First-principles data

| compound | symmetry | case | functional | calculated band gap [eV] | lab value |
|---|---|---|---|---|---|
| RuAl2 | Fddd | -1.5% uniaxial strain along [010] | HISS | 0.75 | unstrained RuAl2 (Fddd): band gap 0.3 eV (polycrystal, 95% dense, Arrhenius fit of resistivity above 500 K) |